Relaxed structures from a DFT study of vanadium (V, which isn't a vacancy) on In's site in InAs (F-43m)

They can include metastable forms and reference structures, such as a clean host or a free molecule. Learned potentials proposed many of the starting structures, and made any amorphous part.

A periodic cell (As27In26V, charge -1, net moment 3 μB), relaxed in DD-RSH-CAM with forces of up to 0.15 eV/Å left:
54
Lattice="9.1235 0 -9.1235 0 9.1235 -9.1235 9.1235 9.1235 0" pbc="T T T"
In 12.153 12.14 -18.215
In 15.23 15.235 -18.215
As 16.791 16.792 -16.803
As 10.64 10.591 -16.727
As 13.685 13.688 -16.735
In 12.172 9.137 -15.196
In 9.155 12.141 -15.214
In 15.203 12.177 -15.202
In 12.172 15.201 -15.198
In 18.211 15.241 -15.235
In 15.237 18.216 -15.239
As 10.642 7.594 -13.688
As 7.597 10.641 -13.692
As 13.684 10.65 -13.686
As 10.637 13.688 -13.683
As 16.736 13.689 -13.686
As 13.686 16.738 -13.684
In 12.155 6.08 -12.155
In 9.124 9.125 -12.17
In 15.2 9.141 -12.17
In 6.086 12.166 -12.16
In 12.169 12.176 -12.165
In 15.199 15.2 -12.169
In 18.212 12.134 -12.147
In 9.158 15.235 -12.139
In 12.132 18.215 -12.132
As 10.641 4.537 -10.644
As 7.603 7.597 -10.644
As 13.686 7.596 -10.646
As 4.554 10.641 -10.648
As 10.644 10.647 -10.643
As 16.74 10.57 -10.63
As 7.601 13.697 -10.647
As 13.684 13.687 -10.631
As 10.571 16.791 -10.576
In 15.225 12.133 -9.156
In 12.136 15.24 -9.154
V 9.134 0.073 -9.115
In 9.124 6.066 -9.122
In 6.077 9.125 -9.122
In 12.172 9.125 -9.122
In 9.124 12.182 -9.121
As 7.604 4.537 -7.604
As 4.559 7.595 -7.602
As 10.643 7.597 -7.603
As 7.603 10.646 -7.602
As 13.691 10.644 -7.598
As 10.646 13.698 -7.599
In 3.04 3.046 -6.082
In 6.093 6.08 -6.089
In 9.124 9.125 -6.073
As 4.563 4.564 -4.56
As 7.602 7.596 -4.558
As 10.649 10.644 -4.554
